crystal  space group  system  method  remark  result  expt.
O3-NaScO2  R-3m  -  PBE  -  volume 12.0 Å³ per atom  volume 11.77 Å³/atom (diffraction)
Mg2Zn2S3Se  P3m1  +2.4% biaxial strain in the (10-10) plane  r2SCAN  -  hole mass (harmonic mean over directions) 0.612 m_e  -
osbornite (titanium nitride)  -  ε_biax = -1.5% in the (110) plane  MEAM (force field)  -  energy relative to the unstrained cell 9.180 meV/atom; mean in-plane stress, positive in tension -10.55 GPa  -
2H delafossite cuprous aluminate  -  ε_biax = -1.2% in the (0001) plane  r2SCAN  -  lowest optical phonon at the zone centre (negative if imaginary) 77.23 cm⁻¹; mean electronic relative permittivity 5.331  unstrained CuAlO2 (R-3m): electronic permittivity 3.6 (single crystal, along c, refractive index from interference fringes)
monoclinic SnSi3C4  Cm, monoclinic  -  PBEsol  -  lattice constant a 11.86 Å; lattice constant b 3.190 Å; lattice constant c 5.544 Å; density 4.479 g/cm³; mean distance to the nearest neighbour 1.916 Å; β of the conventional cell 117.5 °  -
BN (boron nitride)  -  two-dimensional (2D) nanosheet, isotropic in-plane strain of -1%  PBEsol  -  theoretical band gap 4.71 eV  -
tetragonal BaCaTi2O6  P4/mmm, tetragonal  -  PBEsol  doubtful  hole mass (harmonic mean over directions) 1.154 m_e  -
trigonal InGaN2  P3m1, trigonal  ε_biax = +0.5% in the (10-10) plane  HSE06@PBE  -  theoretical band gap 1.10 eV  In0.5Ga0.5N (alloy, wurtzite, P63mc): band gap 1.75 eV (film, 295 K, optical absorption)
BaSrCr2O6  P63/mmc  -  r2SCAN  -  largest spin moment on one atom 1.970 μB  -
monoclinic LuScSi2O7  C2, monoclinic  8 GPa  vdW-DF-cx  -  volume 11.4 Å³ per atom  -
sanmartinite (zinc tungstate)  -  -  rVV10  -  shortest distance from W to another atom 1.812 Å  -
MoS2 (molybdenum disulphide)  -  two-dimensional (2D) nanosheet, same cell size and shape as MoSe2  r2SCAN  -  ionization energy 5.82 eV  -
monoclinic Zn2SO4  P2/c, monoclinic  ε_biax = -0.75% in the (001) plane  MACE-MPA-0+D3(BJ) (machine-learned potential)  -  energy relative to the unstrained cell 0.185 meV/atom; mean in-plane stress, positive in tension -0.272 GPa  -
tetragonal Sr2RhO4 (distrontium rhodate)  I4/mmm, tetragonal  3 GPa  r2SCAN  -  magnetic moment 0.16 μB per atom  -
SnPt2Te6  -  two-dimensional (2D) nanosheet  LDA  -  ionization energy 4.92 eV  -
orthorhombic Ca5Ga2As6  Pbam, orthorhombic  ε_biax = -2.4% in the (100) plane  PBEsol  -  volume 22.6 Å³ per atom  unstrained Ca5Ga2As6 (Pbam): volume 23.90 Å³/atom (diffraction)
cubic perovskite BTO  -  -  PBE  -  lattice constant a 4.016 Å; density 5.978 g/cm³; mean distance to the nearest neighbour 2.174 Å; shortest distance from Ba to its first shell of neighbours 2.840 Å; longest distance from Ba to its first shell of neighbours 2.840 Å  a = 4.01 Å (cubic perovskite), density 6.017 g/cm³ (cubic, above 393 K)
orthorhombic Ag9InSnBi  Amm2, orthorhombic  uniaxial [100] strain of +0.75%  PBE  -  theoretical band gap 0.00 eV  -
tetragonal LaFe2P2  I4/mmm, tetragonal  -  LDA  doubtful: it includes the strain energy of another functional's geometry  formation energy -1.14 eV per atom  -
FePtPdNi  P2/m  +3% uniaxial strain along [100]  PBE  -  volume 13.8 Å³ per atom  -
orthorhombic FeNiB2  Amm2, orthorhombic  uniaxial [010] strain of -2%  AM05  -  density of states within about 0.2 eV of the Fermi level 0.476 states/eV per atom; mean Fermi velocity 2.636 10⁵ m/s; spin polarisation near the Fermi level 3.24 %; largest spin moment on one atom 0.656 μB  -
trigonal MgCdZn2S4  P3m1, trigonal  ε_biax = +1% in the (0001) plane  PBEsol  -  static dielectric constant 8.7  -
orthorhombic Ba3ZrTi2O9  Amm2, orthorhombic  ε_biax = +2% in the (001) plane  rigid-ion Morse (force field)  doubtful  energy relative to the unstrained cell 11.09 meV/atom; mean in-plane stress, positive in tension 6.378 GPa  -
AlB2-type MgB2  P6/mmm  +4.5% uniaxial strain along [1-100]  PET-OMAD-S (machine-learned potential)  -  energy relative to the unstrained cell 24.58 meV/atom; uniaxial stress, positive in tension 17.26 GPa  -
α-cristobalite SiO2  P41212  -  r2SCAN  -  lowest optical phonon at the zone centre (negative if imaginary) 51.83 cm⁻¹; mean electronic relative permittivity 2.202  electronic permittivity 2.202 (along c)
YCoP  P63/mmc  -  PBE  -  magnetic moment 0.07 μB per atom  -
trigonal Ga2AlP3  P3m1, trigonal  -  HSE06@PBE  -  theoretical smallest direct gap 2.828 eV  -
cubic Li2AuSn  F-43m, cubic  -  PET-MAD-S 1.6 (machine-learned potential)  -  shear modulus (Hill average) 29.97 GPa; Young's modulus (Hill average) 77.44 GPa; elastic constant C11 77.95 GPa; elastic constant C12 54.17 GPa; elastic constant C44 54.61 GPa; Poisson's ratio (Hill average) 0.292  -
monoclinic VTi3Si4  Pm, monoclinic  -  PET-MAD-S 1.6 (machine-learned potential)  -  formation energy -0.71 eV per atom  -
Al3NPAs  P3m1  +2.4% uniaxial strain along [0001]  PBEsol  doubtful: the k-mesh, or the interpolation on it, may be too coarse  mean distance to the nearest neighbour 2.155 Å; shortest distance from P to its first shell of neighbours 2.298 Å; longest distance from P to its first shell of neighbours 2.386 Å  -
AlSb  F-43m  -  PET-OMat-S+D3(BJ) (machine-learned potential)  -  volume 29.1 Å³ per atom  volume 28.86 Å³/atom (diffraction)
cubic Ba2HfZrO6  Fm-3m, cubic  uniaxial [110] strain of +1.5%  RPBE  -  theoretical smallest direct gap 3.207 eV  -